| compound | space group | case | theory | remark | result | observed |
|---|---|---|---|---|---|---|
| ilmenite AgSbO3 | R-3 | no spin | r2SCAN | - | theoretical Eg^dir 0.70 eV | AgSbO3 (Fd-3m): band gap 2.3 eV (powder, spectroscopic ellipsometry) |
| (111) CaTb₂Se₄ surface | No. 10 | - | band alignment in G0W0 (on r²SCAN's bands) | 4f levels left out | G0W0 ionization potential of the most stable surface 6.24 eV; G0W0 electron affinity 3.69 eV | - |
| Cd₂Sn₂As₃N | No. 5 | - | r2SCAN | - | modulus of elasticity in shear 28 GPa; E-modulus 73 GPa | - |
| MgRuGe | No. 129 | - | r²SCAN+rVV10 | - | modulus of elasticity in shear 54 GPa; E-modulus 139 GPa | - |
| (121) Zr₃Cu₄Si₄ surface | No. 71 | - | r2SCAN | - | surface energy σ 1.55 J/m² | - |
| Sc3GeSe2 | C2/m | - | r2SCAN | - | bulk modulus B 83 GPa | - |
| Zr₄Ir₂N | No. 227 | - | r2SCAN | - | density 10.58 g/cm³; ΔE vs. competing phases -14 meV per atom; atomization energy per atom 7.16 eV atom⁻¹; DOS at EF 0.73 per eV per atom | - |
| perovskite neodymium chromite | - | - | HSE06 | 4f moments left out | maximum magnetic moment on an individual atom 2.40 μB; spontaneous magnetization 0.00 T; magnetic energy difference ΔE = E_other − EFM (lowest-energy other order) -47 meV per magnetic atom | ordered moment 2.6 μB (orthorhombic perovskite, for Cr, neutron diffraction) |